Compound  Space group  Functional  Remark  net magnetization [μ_B/atom]  observed
monoclinic LaMg₃Ni  P2₁/m  r2SCAN meta-GGA  -  0.00  -
triclinic Cs₃SbH₂  P-1  r2SCAN meta-GGA  -  0.00  -
tetragonal Ti₄MnSb₂  I4/mcm  r2SCAN meta-GGA  -  0.13  -
rhombohedral Zn₃Al₂Te₆  R3  r2SCAN+rVV10  -  0.00  -
monoclinic MgCoGa₂  P2₁/c  r2SCAN meta-GGA  the magnetic order is undecided  0.00  -
CaGe4O9  C2  r2SCAN meta-GGA  -  0.00  -
monoclinic Sr₃SnCl₈  Pm  r2SCAN+rVV10  -  0.00  -
Fe3Ni13  P-6m2  r2SCAN meta-GGA  -  1.15  -
orthorhombic K₂CuAs  Cmcm  r2SCAN+rVV10  -  0.00  -
Li2Co5GeB2  P4/mbm  r2SCAN meta-GGA  the magnetic order is undecided  0.06  -
orthorhombic V₃C  C222₁  r2SCAN meta-GGA  -  0.00  -
orthorhombic Ca₂CrO₄  Pna2₁  r2SCAN+U  the magnetic order is undecided  0.00  -
orthorhombic silicon ditelluride  Ibam  rev-vdW-DF2  -  0.00  -
tetragonal ScFe₈Ga₄  I4/mmm  r2SCAN meta-GGA  -  1.49  -
orthorhombic K₃CoI₅  Pnma  r2SCAN+U+rVV10  -  0.00  -
delafossite cuprous ferrite  R-3m  HSE06 hybrid DFT  -  1.25  saturation moment per atom 1.25 μB (delafossite, rhombohedral, powder, in a saturating field, 8 K, pulsed-field magnetization)